Simulation summary

When an ultrathin sheet of PbGeCTe (biaxially strained in plane by -2%) is calculated with SevenNet-0 (machine-learned potential), the energy relative to the unstrained cell is 10.21 meV/atom and the mean in-plane stress, positive in tension is -3.462 N/m.
When GeSi2O6 in C2 (-1.2% [001] uniaxial strain) is calculated with DFT-LDA (remark: doubtful), the hole mass (harmonic mean over directions) is 2.972 m_e.
When ordered Mg0.5Zn0.5S0.5Se0.5 in R3m is calculated with HSE06@PBE, the computed band gap is 2.98 eV.
When C3Si5 in Cm (at 8 GPa) is calculated with DFT (r2SCAN), the computed band gap is 0.00 eV.
When CaInGe in P-62m is calculated with DFT-LDA, the computed band gap is 0.00 eV.
When rutile GeO2 in P4_2/mnm ((001) biaxial strain, ε = +1.6%) is calculated with DFT (r2SCAN), the volume is 9.5 Å³/atom. Experimentally, unstrained GeO2 (P42/mnm) has a volume of 9.22 Å³/atom (diffraction).
When 4H-SiC in P6_3mc (P63mc (form 1) before relaxation) is calculated with SCAN (remark: doubtful: it includes the strain energy of another functional's geometry), the energy relative to the R3m structure is -1.56 meV/atom.
When PtCu4 in R-3m (+1.5% (0001) biaxial strain, out-of-plane dimension fixed) is calculated with WC, the density of states within about 0.2 eV of the Fermi level is 0.338 states/eV per atom, the energy relative to the unstrained cell is 7.900 meV/atom and the mean in-plane stress, positive in tension is 6.321 GPa.